* Sr2HfBiO6 [C2/m]: r²SCAN cell volume per atom 15 Å^3/atom
* SrPtPoO6 [P312]: r²SCAN cell volume per atom 15 Å^3/atom
* Cu2HfP2 [C2/m]: PBEsol cell volume per atom 15 Å^3/atom
* Pb4SnGeBr12 [C2/m]: r2SCAN+rVV10 cell volume per atom 34 Å^3/atom
* GaAlAsSb [Cm]: r²SCAN cell volume per atom 21 Å^3/atom
* hedyphane (Ca2Pb3As3O12Cl): PBEsol cell volume per atom 15 Å^3/atom [observed: volume = 15.23 Å³/atom (diffraction)]
* La2CrFeB8 [Amm2]: PET-OMat-S (machine-learned potential) cell volume per atom 11 Å^3/atom
* Hf2MoPd [P4/mmm]: PET-OMat-S (machine-learned potential) cell volume per atom 18 Å^3/atom
* SrCF [C2/m]: LDA cell volume per atom 17 Å^3/atom
* ScZn2 [P63/mmc]: HSE03 cell volume per atom 17 Å^3/atom
* NbMo8 [I4/mmm]: HSE06 cell volume per atom 16 Å^3/atom
* TiIrCo [P63/mmc]: SevenNet-0 (machine-learned potential) cell volume per atom 13 Å^3/atom